Calculated properties

CrPPdPt4 (P4/mmm), neutral Pd-on-P antisite defect (Pd_P), calculated in a cell of 28 atoms by DFT-PBEsol => average outward breathing displacement of the defect's nearest neighbours 0.118 Å, maximum host-atom displacement Δr_max 0.134 Å
Au9Ti (C2/m) by DFT-PBEsol => density of states within about 0.4 eV of the Fermi energy 0.457 states/eV per atom
CuNiRu (P3m1), neutral Ni-on-Cu antisite defect (Ni_Cu), calculated in a cell of 27 atoms by r2SCAN+rVV10 => density of states within about 0.4 eV of the Fermi energy 1.168 states/eV per atom
Sc2CrSbO8 (Cmmm), Hf substituting for Sc, 1 in 8 by DFT-PBEsol (remark: doubtful) => calculated max. energy gap near E_F 0.499 eV
Ag2As2CaLi2 (R-3m), neutral vacant Ag site (Va_Ag), 28-atom simulation cell, with respect to the elemental phases by SevenNet-l3i5 (machine-learned potential) => formation energy 0.6 eV
(101)-oriented In3Sc2Sr surface (P4/mmm), slab thickness = 13.8 Å by DFT (LDA) => calculated electronic band gap 0.0 eV
Ba3Se2Po (P-3m1), (10-10) surface, 12.3 Å film by DFT-HSE06 => calculated electronic band gap 1.8 eV
(100)-oriented Ga2NTa4 surface (Pbam), slab thickness = 10.8 Å by DFT-HSE06 (remark: doubtful: it includes the strain energy of another functional's geometry) => surface energy σ 2.8 J/m²
AgAsGeO5 (C2/c), neutral vacant As site (Va_As), calculated in a cell of 32 atoms by r2SCAN+rVV10 => net spin magnetisation per cell 3 μB, maximum spin magnetic moment on a single atom 0.528 μB
RbFeS2O8 (P-3), Cl substituting for O (4-fold site), 1 in 24 by DFT-PBEsol (remark: not the ground state) => ΔE_sub 1.8 eV
Mg2Si (Fm-3m), Co substitutional on Mg (Co_Mg), sublattice concentration 1/16 by DFT-PBEsol (remark: doubtful: the moment doesn't fit the electron count, so bands are partly filled on this k-mesh) => calculated gap between the highest occupied and lowest unoccupied levels 0.000 eV
Pb4SSeTe2 (C2/m) by DFT-HSE06 => calculated electronic band gap 1.0 eV
NiPd3Se4 (P4_2/m), neutral interstitial Ni (Ni_i), 32-atom simulation cell, with respect to the elemental phases by DFT-HSE06 (remark: doubtful: it includes the strain energy of another functional's geometry) => formation energy 1.1 eV
(100)-oriented As4Cd2GeSn surface (I-4), slab thickness = 15.1 Å by DFT-HSE06 => VBM depth below vacuum 5.0 eV
AlBaO8P2 (P-3m1) by DFT-PBEsol => bulk modulus 82 GPa
MoTa3W2, thin (100)-oriented layer, ca. 8 Å thick, in the ordered crystal's own setting, outermost W sites occupied by Ru by DFT-PBEsol => density of states within about 0.2 eV of the Fermi energy 0.985 states/eV per atom
O12Ta4TiV (Cm) by MACE-MPA-0 (machine-learned potential) => polycrystalline shear modulus in the Voigt-Reuss-Hill approximation 69.28 GPa, Young's modulus (Voigt–Reuss–Hill average) 184.8 GPa, ω_max(Γ) of the simulation cell 685.6 cm^-1, mixing enthalpy with respect to Cm Ta2TiO6 and Cm Ta2VO6 -4.023 meV per atom, Poisson's ratio ν_H in the Hill approximation 0.334, v_L (polycrystal) 5.932 km/s
Br2I4Sn3 (P-3m1) by r2SCAN+rVV10 => lattice constant a 4.428 Å, cell length c 20.38 Å
Cl6In2RbY (R3), neutral vacant Cl site (Va_Cl) (site 2 of 2), calculated in a cell of 30 atoms by DFT-PBEsol => calculated max. energy gap near E_F 2.441 eV, calculated gap between the highest occupied and lowest unoccupied levels 0.483 eV
AuNiPd2 (P4/mmm) by r2SCAN+rVV10 => density of states within about 0.2 eV of the Fermi energy 0.739 states/eV per atom, average v_F 3.879 10⁵ m/s, electron spin polarization in an energy window around E_F -66.03 %, maximum spin magnetic moment on a single atom 1.106 μB
(10-10)-oriented AgPd2Sn2 surface (P-3m1), slab thickness = 11.8 Å by DFT-r2SCAN => density of states within about 0.2 eV of the Fermi energy 0.375 states/eV per atom
MoAl5 (C2/c), Sr substituting for Mo, 1 in 6 by r2SCAN-L (remark: doubtful: it includes the strain energy of another functional's geometry) => ΔE_sub 4.4 eV
Pt (Fm-3m) by DFT-r2SCAN => density of states within about 0.4 eV of the Fermi energy 1.492 states/eV per atom, polycrystalline shear modulus in the Voigt-Reuss-Hill approximation 53.54 GPa, Young's modulus (Voigt–Reuss–Hill average) 150.8 GPa, elastic stiffness c11 334.9 GPa, elastic stiffness c12 243.2 GPa, elastic stiffness c44 59.38 GPa; vs lab value: shear modulus 60.9 GPa (annealed), Young's modulus 168 GPa (293 K), C11 347 GPa (fcc), C12 245.8 GPa (single crystal, 300 K, inelastic X-ray scattering), C44 76.5 GPa (single crystal, 300 K)
Ru6Sc5Zr (Immm) by DFT-r2SCAN => density of states within about 0.4 eV of the Fermi energy 0.746 states/eV per atom